DFT results

BiSbSe3 (C2/m); DFT-LDA; average volume per atom: 26.1 A^3/atom
HfZrN2 (P-6m2), biaxially strained by +2.4% in the (0001) plane; GGA-PBEsol; average volume per atom: 12.0 A^3/atom
Zr2GeSiO8 (I-4); GGA-PBEsol; average volume per atom: 10.1 A^3/atom
Ge3Sn2SiN8 (Pm), ε_[100] = +3%, uniaxial; PET-OMat-S (machine-learned potential); average volume per atom: 13.9 A^3/atom
SnSi4Ge5 (I-4m2), biaxially strained by -2.4% in the (001) plane; GFN1-xTB (tight binding); average volume per atom: 23.4 A^3/atom
BeO (P42/mnm); PET-OMAD-S (machine-learned potential); average volume per atom: 7.1 A^3/atom [measured: volume 6.97 Å³/atom (diffraction)]
Ga6AlAs7 (R3m); PET-OMAD-S (machine-learned potential); average volume per atom: 22.7 A^3/atom
SnGeSi2O8 (Immm); rigid-ion Morse (force field); average volume per atom: 9.5 A^3/atom
hexagonal CdSe; PBEsol+D3(BJ); average volume per atom: 27.2 A^3/atom [measured: volume 28.05 Å³/atom (diffraction)]
InGa2N3 (I-4m2), ε_[001] = -2%, uniaxial; GGA-PBE; average volume per atom: 13.3 A^3/atom
ErNi2Sb2 (P4/nmm); GGA-PBE; average volume per atom: 19.3 A^3/atom
Cu2InAlTe4 (I-4), -2.4% uniaxial strain along [110]; GGA-PBEsol; average volume per atom: 27.9 A^3/atom